First-principles data

According to DFT-LDA, MoPt2Ag (P4/mmm, no. 123) has a volume of 15.0 Å³ per atom.

Experiment gives Sr2V2O7 (P41) a volume of 14.50 Å³/atom (diffraction). According to r2SCAN meta-GGA, Sr2V2O7 (C2/m) has a volume of 16.4 Å³ per atom.

According to HISS, AcLuSe3 (Cmcm, no. 63) has a volume of 27.9 Å³ per atom.

According to rVV10, C2INO (P-1, no. 2) has a volume of 20.4 Å³ per atom.

According to r2SCAN meta-GGA, FrLiCuPo2 (I-4m2, no. 119) has a volume of 33.0 Å³ per atom.

At the MS-PBEl level, Pt2CuAl (P4/mmm, no. 123) shows a volume of 13.6 Å³ per atom.

According to vdW-DF3-opt2, RbKI2O6 (Pm, no. 6) has a volume of 17.6 Å³ per atom.

At the PET-MAD-S 1.6 (machine-learned potential) level, Mg2ZnPb3Se3Te3 (P31m, no. 157) shows a volume of 31.2 Å³ per atom.

As measured, Zr2Se (Pnnm) has a volume of 19.98 Å³/atom (diffraction). At the SevenNet-l3i5 (machine-learned potential) level, Zr2Se (P-3m1, no. 164) shows a volume of 22.2 Å³ per atom.

According to PET-MAD-S 1.6 (machine-learned potential), MgZrF6 (Fm-3m) has a volume of 15.9 Å³ per atom.

According to mBEEF, AgGaSnS4 (I-4) has a volume of 25.3 Å³ per atom.

Experimentally, FeGa (R-3m) has a volume of 13.33 Å³/atom (diffraction). According to MACE-MPA-0 (machine-learned potential), FeGa (Cmcm, no. 63) (remark: not the ground state; doubtful: it relaxed to a cell whose proportions differ from the given one's by over 8%) has a volume of 13.4 Å³ per atom.

According to DFT (PBEsol), SnSiGe2 (Pmc21) has a volume of 24.6 Å³ per atom.

According to MS-B86bl, Hg2BC2 (I4/mmm) has a volume of 14.2 Å³ per atom.

As measured, BeO (P63mc) at ambient pressure has a volume of 6.90 Å³/atom (diffraction). According to PET-OMat-S (machine-learned potential), BeO (Pm-3n) (at 10 GPa) has a volume of 8.1 Å³ per atom.

According to DFT-LDA, SrZn2P2 (P-3m1, no. 164) has a volume of 19.2 Å³ per atom.

According to WC, magnesium selenide (P42/mnm, no. 136) has a volume of 27.3 Å³ per atom.

Measurements on MgTe (P63mc) find a volume of 33.00 Å³/atom (diffraction). According to DFT (PBEsol), magnesium telluride (Fm-3m, no. 225) has a volume of 25.8 Å³ per atom.

At the r²SCAN+D3(BJ) level, Ba2Zn (C2/m, no. 12) shows a volume of 42.3 Å³ per atom.

Experimentally, Ga2S3 (Cc) has a volume of 21.34 Å³/atom (294 K, diffraction). At the r2SCAN meta-GGA level, alpha′-gallium(III) sulfide (Cc, no. 9) shows a volume of 22.0 Å³ per atom.

According to DFT (PBEsol), SrIr3Ga2 (P6/mmm, no. 191) has a volume of 17.4 Å³ per atom.

At the HSE06+D3(BJ) level, selenium disulfide (C2, no. 5) shows a volume of 24.5 Å³ per atom.

According to MACE-MPA-0 (machine-learned potential), CsGeSbI6 (P312, no. 149) (2 GPa) has a volume of 43.1 Å³ per atom.

According to rev-vdW-DF2, SnGeO2 (P4/nmm, no. 129) (under uniaxial strain of +2% in the [100] direction) has a volume of 17.0 Å³ per atom.